Calculated properties

revPBE predicts that orthorhombic PtSi has a density of states within about 0.2 eV of the Fermi energy of 0.252 states/eV per atom.
GW (G0W0 from PBE) gives CuAu-ordered GaAlN2 (-1.5% biaxial strain in the (110) plane) a calculated direct gap Eg,dir of 4.129 eV.
rev-vdW-DF2 gives PbSiCSn in Pmm2 a largest Si–ligand distance in the first coordination shell of 1.835 Å.
DFT-LDA gives MgZnW2O8 in P2 (remark: doubtful: it includes the strain energy of another functional's geometry) a ΔHf of -2.5 eV/atom.
DFT (PBEsol) gives NbC in F-43m a cell volume per atom of 14 Å^3/atom. In the lab, NbC (Fm-3m) shows a volume of 11.16 Å³/atom (diffraction).
PBE+D3(BJ) gives Hf3ZrS6Se2 in Cm (-2.4% biaxial strain in the (100) plane) a largest Hf–ligand distance in the first coordination shell of 2.639 Å and a perpendicular strain ε⊥ along the (100) normal of 0.859 %.
PET-MAD-S 1.6 (machine-learned potential) predicts that Cd in R-3m has a cell volume per atom of 22 Å^3/atom. Experiment gives Cd (P63/mmc) a volume of 21.59 Å³/atom (diffraction).
DFT (PBEsol) gives InGaN2 in P3m1 (+2% biaxial strain in the (0001) plane, other dimensions held) a softest optical mode frequency at q = 0 (negative if unstable) of 108.8 1/cm.
DFT (PBE) predicts that PbMgS2 in R3m has a cell volume per atom of 29 Å^3/atom.
DFT (PBE) gives Bi2InGaO6 in P-6m2 (on the lattice of Lu2InGaO6) an average nearest-neighbour interatomic distance of 2.033 Å and a mean bond length between the Bi site and its 6 nearest neighbours of 2.306 Å.
PBE+D3(BJ) predicts that CdZnS2 in P-4m2 (+1.5% biaxial strain in the (001) plane) has a calculated VBM–CBM gap of 1.5 eV.
DFT-LDA gives ScAlN2 in R-3m (R-3m order with 12% unlike pairs) (remark: doubtful: it includes the strain energy of another functional's geometry) a total energy with respect to the R-3m configuration with 25% unlike-atom pairs of 0.916 meV atom⁻¹.
DFT (PBE) predicts that V3Mn3Ga2N2 in P-4m2 (-1% biaxial strain in the (110) plane) has a lattice parameter a of 3.876 Å, a lattice parameter c of 7.649 Å, a crystallographic density Dx of 7.012 g cm⁻³, an average nearest-neighbour interatomic distance of 2.071 Å, a minimum first-shell distance around Ga of 2.658 Å and a largest Ga–ligand distance in the first coordination shell of 2.788 Å.
DFT-LDA gives MgCdS2 in R-3m an average electron effective mass of 0.27 m_0.
mBJ predicts that Sc4InN5 in C2/m (+1.6% uniaxial strain along [001]) has a calculated VBM–CBM gap of 1.6 eV.
GW (G0W0 from PBE) predicts that B4N3P in Cm has a calculated direct gap Eg,dir of 3.101 eV.
r²SCAN+D3(BJ) predicts that BaMgBi2Sb2 in Cm has a density of states within about 0.2 eV of the Fermi energy of 0.374 states/eV per atom.
rev-vdW-DF2 gives h-BN (+2% uniaxial strain along [1-100], other dimensions held) an average nearest-neighbour interatomic distance of 1.459 Å, a minimum first-shell distance around B of 1.459 Å and a largest B–ligand distance in the first coordination shell of 1.473 Å.
MACE-MPA-0 (machine-learned potential) predicts that CdMgCl4 in I-4 (remark: doubtful: it relaxed to a cell whose proportions differ from the given one's by over 8%) has an elastic tensor component C44 of 4.21 GPa.
optB88-vdW predicts that In3GaTe2S2 in P3m1 (+0.75% biaxial strain in the (0001) plane) has a cell volume per atom of 31 Å^3/atom.
DFT (PBE) gives Fe2CoAu in P4/mmm (-4.5% biaxial strain in the (110) plane, other dimensions held) a density of states within about 0.2 eV of the Fermi energy of 0.854 states/eV per atom, an average Fermi velocity of 2.995 10⁵ m/s, a spin polarisation in the vicinity of the Fermi level of -62.21 %, a largest local magnetic moment (spin contribution) of 2.582 Bohr magnetons, an energy difference ΔE with respect to the unstrained lattice of 77.44 meV atom⁻¹ and a ⟨σ∥⟩ (tension positive) of -23.23 GPa.
PBEsol+D3(BJ) gives InAlPSb in Pmm2 (+2.4% uniaxial strain along [001], other dimensions held) (remark: without LO-TO splitting) a highest phonon wavenumber at q = 0 (without LO–TO splitting) of 379 1/cm.
PET-OMat-S (machine-learned potential) predicts that SrAuAs in P63/mmc (-3% biaxial strain in the (10-10) plane) (remark: without LO-TO splitting) has a highest phonon wavenumber at q = 0 (without LO–TO splitting) of 163 1/cm.
DFT (PBEsol) predicts that Al2PAs in P3m1 has a cell volume per atom of 22 Å^3/atom.
CHGNet 0.3.0 (machine-learned potential) predicts that Cu2O in Pn-3m has a longitudinal sound velocity vl (polycrystalline) of 4.864 km s⁻¹, a transverse sound velocity vt of the polycrystalline aggregate of 0.525 km s⁻¹ and a Debye temperature (elastic) of 75.85 K. As measured, it has a longitudinal speed of sound of 4.5 km/s (single crystal) and a Debye temperature of 185 K (cuprite, low-temperature limit).
DFT (PBEsol) predicts that HfSn3O8 in Pmmm (at 6 GPa) has a lattice parameter a of 3.520 Å, a b lattice parameter of 5.028 Å, a lattice parameter c of 7.182 Å, a crystallographic density Dx of 8.656 g cm⁻³, an average nearest-neighbour interatomic distance of 2.166 Å and a minimum first-shell distance around O of 2.165 Å.
DFT (PBEsol) predicts that NbSiC2 in P6_3mc (at 5 GPa) has a lattice parameter a of 3.178 Å, a lattice parameter c of 10.87 Å, a crystallographic density Dx of 5.064 g cm⁻³ and an average nearest-neighbour interatomic distance of 1.937 Å.
PET-OMat-S (machine-learned potential) gives LiHgB2C2 in P-3m1 a cell volume per atom of 11 Å^3/atom.
DFT (r2SCAN) predicts that GeSi7 in Pmm2 (+4.5% shear strain between [100] and [010]) has a softest optical mode frequency at q = 0 (negative if unstable) of 116.0 1/cm.
PET-MAD-S 1.6+D3(BJ) (machine-learned potential) predicts that PbTiN2 in P3m1 (remark: without LO-TO splitting) has a highest phonon wavenumber at q = 0 (without LO–TO splitting) of 750 1/cm.
DFT (PBEsol) gives cubic WO3 (-0.75% biaxial strain in the (001) plane) an energy difference ΔE with respect to the unstrained lattice of 3.400 meV atom⁻¹ and a ⟨σ∥⟩ (tension positive) of -5.420 GPa.
MACE-MPA-0 (machine-learned potential) predicts that Sc3AlGaN5 in Imm2 (+1.5% biaxial strain in the (010) plane) has an energy difference ΔE with respect to the unstrained lattice of 5.865 meV atom⁻¹ and a ⟨σ∥⟩ (tension positive) of 5.728 GPa.